DFT results

Formula	Space group	Case	Functional	Remark	Result	measured
calcite-type VBO3	R-3c	-0.5% biaxial strain in the (0001) plane	SCAN	-	largest spin moment on one atom 1.898 μB	-
La2MnFeO6	P4/mmm	under 5 GPa pressure	PBEsol	doubtful	largest spin moment on one atom 2.584 μB	-
CaMgV2O6	Cmcm	-	PBE+U	-	largest spin moment on one atom 0.990 μB	-
VMoCl6	P-31m	-	HSE06	-	largest spin moment on one atom 1.923 μB	-
RbMnF5	Pmc21	-	PBE+U	-	largest spin moment on one atom 2.960 μB	-
Gd5Ga2Al	I4/mcm	-	PBE+U	-	largest spin moment on one atom 7.120 μB	-
La2Mn2O3Se2	I4/mmm	under uniaxial strain of -3% in the [100] direction	r²SCAN	-	largest spin moment on one atom 3.928 μB; energy relative to the unstrained cell 7.185 meV/atom; uniaxial stress, positive in tension -4.335 GPa	unstrained La2Mn2O3Se2 (tetragonal layered, I4/mmm): ordered moment = 4.5 μB (for Mn, neutron powder diffraction)
Li2MnSiO4	Fmm2	-	PBE	-	largest spin moment on one atom 4.746 μB	-
Nb6V4Pt5	P42/mnm	-	PBE	-	largest spin moment on one atom 0.000 μB	-
LiCa2Co3O6	Fmmm	-	PBE+U	-	largest spin moment on one atom 1.310 μB	-
VFeTiO5	Cm	-	PBEsol	-	largest spin moment on one atom 3.237 μB	-
KVOF3	C2/m	-	PBE+U	-	largest spin moment on one atom 1.080 μB	-